First-principles data

## Ag3Y2Ba, slab model of the (110) surface, thickness t ≈ 8 Å (ordered-cell indices), Sr substitution at the outermost Ba sites
DFT (r2SCAN) results
calculated electronic band gap: 0.00 eV

## Ga2LaGe2(11-20) surface (P-3m1), film thickness 4.4 Å
hybrid DFT (HSE06) results
calculated electronic band gap: 0.00 eV

## Heusler GaCu2Sc(110) surface, film thickness 6.5 Å
WC results
calculated electronic band gap: 0.00 eV

## Ag2Sc2C, slab model of the (11-20) surface, thickness t ≈ 10 Å (ordered-cell indices), Hf substitution at the outermost Sc sites
BEEF-vdW results
calculated electronic band gap: 0.00 eV

## Ga2Ti2Hf (P4/mbm)
HISS results
calculated electronic band gap: 0.00 eV

## MgPb4Se3S2 (P1)
hybrid DFT (HSE06) results
calculated electronic band gap: 1.43 eV

## MgHfAs2, (11-20) film, about 8 Å thick (on the ordered crystal's own axes), with Bi for the outermost As
DFT (r2SCAN) results
calculated electronic band gap: 0.00 eV

## Pb4MgS4Se (C2/m)
DFT-PBEsol results
calculated electronic band gap: 0.45 eV

## Al2ScB3N6 (P31m)
hybrid DFT (HSE06) results
calculated electronic band gap: 4.94 eV

## Al4Co8Sc3Zr (Pm-3m)
HSE12s results
calculated electronic band gap: 0.00 eV

## ZrSHCl (R3m)
r2SCAN+D3(BJ) results
calculated electronic band gap: 2.45 eV

## Co9WVTi (R3m)
MS-B86bl results
calculated electronic band gap: 0.00 eV

## Ta2MoSi2 (P4/mbm)
hybrid DFT (HSE06) results
calculated electronic band gap: 0.00 eV

## ordered Cu2GeSe2.5S0.5 (P1)
HSE12s results
calculated electronic band gap: 0.97 eV

## NiPt2Si4(10-11) surface (R-3m), film thickness 9.7 Å
mBEEF results
calculated electronic band gap: 0.00 eV

## CuBiSeTe (R-3m), sheet, 2 layers
LDA (VWN) results
calculated electronic band gap: 0.25 eV

## Hf6Si2P (P-62m), (10-10) surface, 18.6 Å film
r2SCAN+SOC results
calculated electronic band gap: 0.00 eV

## Cs2Li3Br5 (C2/m)
HISS+SOC results
calculated electronic band gap: 5.92 eV

## Ti3GeC(110) surface (Cmcm), film thickness 12.1 Å
HSEsol results
calculated electronic band gap: 0.00 eV

## PbSnMnZr6 (P-6)
HISS results
calculated electronic band gap: 0.00 eV

## Zn2PbSrO2S2 (P3m1)
hybrid DFT (HSE06) results
calculated electronic band gap: 3.28 eV

## Zr3SiO (Cmcm)
HSE12s results
calculated electronic band gap: 0.00 eV

## RuV2 (P-3m1)
hybrid DFT (HSE06) results
calculated electronic band gap: 0.00 eV

## orthorhombic BeSiN2 (Pna21)
HLE17 results
calculated electronic band gap: 6.42 eV

## BNbO4(110) surface (F-43m), film thickness 13.4 Å
vdW-DF2 results
calculated electronic band gap: 1.54 eV

## HgZrS2(100) surface (C2/c), film thickness 6.2 Å
HISS results
calculated electronic band gap: 1.64 eV

## MnCoY2O6(010) surface (P21/c), film thickness 11.1 Å
AM05 results
calculated electronic band gap: 0.00 eV

## ordered In0.5Ga0.5Bi, slab model of the (110) surface, thickness t ≈ 13 Å (ordered-cell indices), Sb substitution at the outermost Bi sites
DFT-PBEsol results
calculated electronic band gap: 0.00 eV

## cubic spinel Zn2GeO4
evGW0@r2SCAN results
calculated electronic band gap: 3.97 eV
measured: Zn2GeO4 (R-3): band gap = 4.4 eV (powder, diffuse reflectance)

## ordered Ga0.4Al0.6As (Cm)
hybrid DFT (HSE06) results
calculated electronic band gap: 2.08 eV

## Sn2Al3RuY3(10-10) surface (P-62m), film thickness 12.4 Å
HSE03 results
calculated electronic band gap: 0.00 eV

## InIr4Y5 (P4/mmm)
DFT (r2SCAN) results
calculated electronic band gap: 0.00 eV